DFT results

Calculations on Ti2Ru3As2 (R3m) with DFT-r2SCAN yield a formation energy of -0.68 eV atom⁻¹. Calculations on PbP6N12H4 (#42) with DFT-r2SCAN yield a r2SCAN-calculated gap in the absence of spin-orbit effects of 4.24 eV. Calculations on Fr4TlF5 (I4) with DFT-HSE06 yield a theoretical smallest direct gap of 5.82 eV, a theoretical Eg (with SOC) of 5.49 eV and a theoretical min. direct gap (incl. SOC) of 5.56 eV. With DFT-r2SCAN, we obtain for ordered Hf0.5Zr0.5Ag2 (#123) a Vzz at the Hf nucleus of 10.5 ×10²¹ V/m², an EFG asymmetry parameter η at the Hf site of 0.00, an absolute value of eQV_zz/h at the hafnium nucleus of 855 MHz, a highest-frequency Hf NQR line of 183 MHz, a Vzz at the Zr nucleus of 4.13 ×10²¹ V/m² and an EFG asymmetry parameter η at the Zr site of 0.00. With DFT-r2SCAN, we obtain for OsCdAc2O8 (#2) a cadmium 4d occupation number per atom of 9.8, a Cd 4d-band center vs. VBM (occupied states) of -6.95 eV, an actinium 6d occupation number per atom of 1.1, an Ac 6d-band center vs. VBM (occupied states) of -2.58 eV, an actinium 5f occupation number per atom of 0.4 and an Ac 5f-band center vs. VBM (occupied states) of -2.01 eV. With DFT-r2SCAN, we obtain for CaAgSn2 (Cmcm) a formation energy of -0.36 eV atom⁻¹. Calculations on GaInAg2Te4 (#82) with r2SCAN+rVV10 yield a volume of 31.8 Å^3/atom. Calculations on Re2Pr (#194) with DFT-r2SCAN yield a dNN(Re–Re) of 2.72 angstrom and a shortest Pr–Re distance of 3.20 angstrom. Calculations on Ca5P3 (#193) with DFT-r2SCAN yield a formation energy of -1.27 eV atom⁻¹. With DFT-r2SCAN, we obtain for BiFe6Y12 (#204) an electron population outside the atomic regions per formula unit of 0.76. With r2SCAN+rVV10 shifted to the HSE06 gap, we obtain for Rb2AgCrS4 (Fddd) an index of refraction along a at a wavelength of 589 nm of 2.73, a refractive index along the b axis at 589 nm of 2.36 and a real part of the refractive index for E ∥ c at 589 nm of 2.24. With DFT-r2SCAN, we obtain for SrZnSe2O6 (#14) a density of states effective mass for electrons of 12 m0, an effective density of states at the conduction band edge at 300 K of 1.1e+21 cm^-3, a CB1–CB2 separation of 0.00 eV, a mh* of 7.7 m0, a hole density-of-states effective mass of 11 m0 and an effective density of states for holes at T = 300 K of 8.9e+20 cm^-3. With r2SCAN+U, we obtain for V2TiK3O8 (#12) a hole effective mass along the a axis of 3.1 m0, a c-axis hole effective mass of 11 m0 and a mh* along b of 11 m0. With DFT-r2SCAN, we obtain for Be2MgRb2Se4 (#12) an absolute value of eQV_zz/h at the magnesium nucleus of 11.3 MHz, a highest-frequency Mg NQR line of 3.40 MHz, a Vzz at the Be nucleus of -0.26 ×10²¹ V/m², an EFG asymmetry parameter η at the Be site of 0.17, an absolute value of eQV_zz/h at the beryllium nucleus of 0.331 MHz and a highest-frequency Be NQR line of 0.166 MHz. With DFT-r2SCAN, we obtain for AlMg2AgS4 (#121) a 11 component of the elastic stiffness tensor in Voigt notation of 83.1 GPa, a 12 component of the elastic stiffness tensor in Voigt notation of 55.8 GPa, a 13 component of the elastic stiffness tensor in Voigt notation of 55.9 GPa, a 33 component of the elastic stiffness tensor in Voigt notation of 76.1 GPa, a 44 component of the elastic stiffness tensor in Voigt notation of 30.2 GPa and a 66 component of the elastic stiffness tensor in Voigt notation of 31.4 GPa. Calculations on C4H14Cl2N2O6Zn (#15) with r2SCAN+SOC yield a SOC-induced valence-band spin splitting of 0.00 meV, a valence-band spin-splitting coefficient α of 0.00 eV Å, a conduction-band spin splitting Δc of 0.00 meV and a spin-splitting strength α in the conduction band of 0.00 eV Å. With r2SCAN+U, we obtain for UAcSr2O6 (#14) a formation energy of -3.50 eV atom⁻¹. With DFT-r2SCAN, we obtain for rock-salt CuCl an electron band mass of 0.28 m0. As measured, CuCl (F-43m) has an electron mass of 0.5 m_e (quoted handbook value). Calculations on C18H16Cl2N4O2S2 (#2) with DFT-HSE06 yield a theoretical smallest direct gap of 3.45 eV and a theoretical Eg (with SOC) of 3.39 eV. Calculations on GaAg3Mg2 (#65) with DFT-r2SCAN yield a plasma frequency ωp of 7.01 eV, a Fermi velocity vF (rms) of 12.1 ×10⁵ m/s, an electrical resistivity times electron MFP of 12.6 ×10⁻¹⁶ Ω m², a lowest free-carrier plasma energy of 6.25 eV, a largest principal value of ωp of 7.55 eV and a ρλ along the most favorable axis of 11.1 ×10⁻¹⁶ Ω m². With DFT-r2SCAN, we obtain for InZr3C (#63) a 44 component of the elastic stiffness tensor in Voigt notation of 88.7 GPa, a 55 component of the elastic stiffness tensor in Voigt notation of 91.0 GPa and a 66 component of the elastic stiffness tensor in Voigt notation of 94.2 GPa. With r2SCAN+rVV10, we obtain for Ca2NiGe (R3m) a B0 of 32 GPa. With DFT-r2SCAN, we obtain for Hf3TaRh2 (P4/mmm) an imaginary part of the interband dielectric function at 0.5 eV of 63, an imaginary part of the interband dielectric function at 0.75 eV of 53, an imaginary part of the interband dielectric function at 1 eV of 49, an imaginary part of the interband dielectric function at 1.25 eV of 39, an imaginary part of the interband dielectric function at 1.5 eV of 31 and an imaginary part of the interband dielectric function at 2 eV of 14. With r2SCAN+U, we obtain for MnNpO6H2 (#2) an energy above the hull (EAH) of 100 meV/atom and a crystallographic density Dx of 5.97 g cm⁻³.